Calculations on C₁₃H₁₃ClN₄O (P1̄) with r²SCAN+rVV10 yield an energy of formation of -0.11 eV/atom.
Calculations on Ni₂RuIr₂ (Immm) with r2SCAN yield an energy of formation of 0.03 eV/atom.
Calculations on Ag₅TeS₆ (C2/m) with r2SCAN yield an energy of formation of -0.04 eV/atom.
Calculations on Fr₃AgF₆ (C2/m) with r2SCAN yield an energy of formation of -2.27 eV/atom.
With r2SCAN, we obtain for NiPt (P4/nmm) an energy of formation of -0.06 eV/atom. Experimentally, NiPt (P4/mmm) has a formation enthalpy of -19 kJ/mol (298 K, calorimetry).
With r²SCAN+rVV10, we obtain for CsRb₂Pb₂Br₇ (C2/m) an energy of formation of -1.51 eV/atom.
With r2SCAN, we obtain for LaAu2GaAl (P4/nmm) an energy of formation of -0.80 eV/atom.
Calculations on LaNiGa₆ (P4/mmm) with r2SCAN yield an energy of formation of -0.52 eV/atom.
Calculations on Rh₂IrPt (R3̄m) with r2SCAN yield an energy of formation of -0.03 eV/atom.
With r²SCAN+U+rVV10, we obtain for KMnAcCl6 (P-31c) an energy of formation of -2.24 eV/atom.
Calculations on K₂(PF₆)Br (C2/m) with r2SCAN yield an energy of formation of -2.79 eV/atom.
Calculations on Sr₂Al₂Ge₃ (C2/m) with r2SCAN yield an energy of formation of -0.53 eV/atom.
Calculations on SrLaAg₃ (Cmcm) with r2SCAN yield an energy of formation of -0.26 eV/atom.
Calculations on Zr₄In₂CN (P3̄m1) with r2SCAN yield an energy of formation of -1.03 eV/atom.
With r2SCAN, we obtain for Ag₂Zn₅Al (Pbam) an energy of formation of 0.03 eV/atom.
With r2SCAN, we obtain for AgSb (C2/m) an energy of formation of 0.11 eV/atom.
With r2SCAN, we obtain for Sr8MgZn2 (C2/m) an energy of formation of -0.03 eV/atom.
With r2SCAN, we obtain for HfNiZn11 (C2/m) an energy of formation of -0.16 eV/atom.
With r2SCAN, we obtain for Ba12Pd6Au (Im-3) an energy of formation of -0.44 eV/atom.
With r2SCAN, we obtain for LiCu₃HfS₄ (P4̄3m) an energy of formation of -0.94 eV/atom.
With r2SCAN, we obtain for Ba2Pd5Sb (I4mm) an energy of formation of -0.63 eV/atom.
Calculations on Rh₃PtGa (C2/c) with r2SCAN yield an energy of formation of -0.28 eV/atom.
Calculations on Na₃Li₂RuO₆ (C2/m) with r2SCAN yield an energy of formation of -1.55 eV/atom.
Calculations on Mn3RhAs4 (P2/m) with r2SCAN yield an energy of formation of -0.43 eV/atom.